Crystal, Symmetry, Case, measured, Method, Remark, Result
CaPb2S4Sr, Imma, -, -, DFT (LDA), doubtful: it includes the strain energy of another functional's geometry, formation enthalpy -1.56 eV per atom
AsRb2Tl, Amm2, -, -, DFT-HSE06, -, formation enthalpy -0.32 eV per atom
CdCu2Sc3, P4/mmm, -, -, PET-OMAD-S (machine-learned potential), -, VRH shear modulus G 39.20 GPa; modulus of elasticity (Hill average) 101.3 GPa; C11 117.0 GPa; C12 62.24 GPa; C13 65.58 GPa; C33 112.0 GPa
InGaP2, P3m1, +1.5% biaxial strain in the (0001) plane, -, GFN1-xTB (tight binding), -, E(ε) − E(0) 4.483 meV per atom; average in-plane stress (σxx + σyy)/2 (tensile > 0) 1.953 GPa
wurtzite ZnTe, P63mc, +1.5% biaxial strain in the (11-20) plane, "unstrained ZnTe (phase not stated): hole mass = 0.6 m_e (300 K, zincblende and wurtzite not distinguished)", DFT-r2SCAN, -, directionally averaged hole effective mass (harmonic mean) 0.277 m₀; E(ε) − E(0) 3.566 meV per atom; average in-plane stress (σxx + σyy)/2 (tensile > 0) 1.410 GPa
Sb2SnTe4, R-3m, at 1.5 GPa, -, rSCAN, -, calculated smallest direct gap 0.214 eV
InLi2Pt, F-43m, -, -, vdW-DF-cx, -, formation enthalpy -0.51 eV per atom
Br2ClHf, Amm2, -, -, rev-vdW-DF2, -, calculated E_gap 0.00 eV
Ge2PdPt, Pmn2_1, +0.75% biaxial strain in the (001) plane, -, DFT-PBEsol, -, density of states within about 0.2 eV of the Fermi energy 0.255 states/eV per atom; E(ε) − E(0) 1.194 meV per atom; average in-plane stress (σxx + σyy)/2 (tensile > 0) 1.578 GPa
AgAu3In3Pd2, P-62m, -, -, DFT (LDA), doubtful: it includes the strain energy of another functional's geometry, formation enthalpy -0.21 eV per atom
GeMn8, I4/mmm, -1.6% biaxial strain in the (001) plane, -, DFT-PBEsol, -, density of states within about 0.2 eV of the Fermi energy 1.231 states/eV per atom; E(ε) − E(0) 5.473 meV per atom; average in-plane stress (σxx + σyy)/2 (tensile > 0) -5.175 GPa
Rb2LiNF6, Fm-3m, -, -, DFT (LDA), -, formation enthalpy -1.85 eV per atom
Ba2MgNZn, P4/mmm, -, -, DFT-PBEsol, without LO-TO splitting, ω_max(Γ) 582 cm-1
Bi3SbV4O16, P2, +1.6% biaxial strain in the (100) plane, -, revM06, -, calculated E_gap 4.88 eV
BaGa2GeO6, R3, R3 order with 67% unlike pairs, -, RPA@r²SCAN, -, energy measured from that of the R-3 ordering with an unlike-pair fraction of 67% 5.520 meV per atom
C4GeSi3, Cm, Cm order with 38% unlike pairs, -, DFT-r2SCAN, -, energy measured from that of the Cm ordering with an unlike-pair fraction of 42% -2.440 meV per atom
RhNi6Ag, P4/mmm, -, -, DFT-r2SCAN, -, density of states within about 0.2 eV of the Fermi energy 0.964 states/eV per atom; spin polarization near EF -69.76 %; maximum site-projected spin moment 0.936 μ_B
MnPd6Ta, P4/mmm, -, -, r²SCAN+SOC, -, total magnetic moment per atom 0.58 μB per atom
GaInK2Sb2, Cm, -, -, DFT-PBEsol, -, lowest optical phonon frequency at Γ (imaginary shown as negative) 61.11 cm-1
AgCu8In3, R3m, -, -, BLYP, -, calculated E_gap 0.00 eV
CdSSe4Zn4, I-4m2, -, -, DFT-r2SCAN, -, directionally averaged hole effective mass (harmonic mean) 0.313 m₀
CoPd7, I4/mmm, -, -, PET-OMat-S (machine-learned potential), -, volume per atom 14.9 Å^3/atom
MoV4, R-3m, -, -, RPA@r²SCAN, -, formation enthalpy -0.07 eV per atom
S3SnTeZr, P3m1, -, -, r²SCAN+rVV10, -, crystal density 4.742 g cm⁻³; mean NN distance 2.643 angstrom; cell parameter a 3.766 angstrom; cell length c 12.37 angstrom; average distance from the Zr site to its 6 nearest neighbors 2.588 angstrom
Ga2SeTe, P-3m1, at 8 GPa, "GaTe0.5Se0.5 (alloy, monoclinic, C2/m): band gap = 1.8 eV (nanostructure, photoluminescence)", HSE06+D3, -, calculated E_gap 0.74 eV
CsLaSe2, R-3m, -, -, DFT-HSE06, -, calculated smallest direct gap 3.278 eV; directionally averaged hole effective mass (harmonic mean) 0.611 m₀
CGaMo2 MAX phase, P6_3/mmc, "-2.4% uniaxial strain along [0001], other dimensions held", -, DFT-r2SCAN, -, mean NN distance 2.256 angstrom; minimum distance from Ga to its nearest neighbors 2.702 angstrom; maximum first-shell Ga–neighbour separation r_max 3.063 angstrom
Au2Mo3V, P1, on the lattice of Nb3VAu2, -, DFT-PBEsol, -, mean NN distance 2.622 angstrom; mean first-shell distance at the Mo site 2.916 angstrom
Al5As5InP, Pmm2, -, -, SevenNet-l3i5+D3(BJ) (machine-learned potential), -, formation enthalpy -0.41 eV per atom
lead metaantimonate (PbSb2O6), P-31m, -3% biaxial strain in the (0001) plane, unstrained PbSb2O6 (P-31m): volume = 14.54 Å³/atom (diffraction), MACE-MPA-0 (machine-learned potential), -, volume per atom 14.8 Å^3/atom
HgMgSeTe, P3m1, -, -, DFT-HSE06, doubtful: it includes the strain energy of another functional's geometry, formation enthalpy -0.71 eV per atom
CaGeLi, P6_3/mmc, -, -, DFT-r2SCAN, -, formation enthalpy -0.51 eV per atom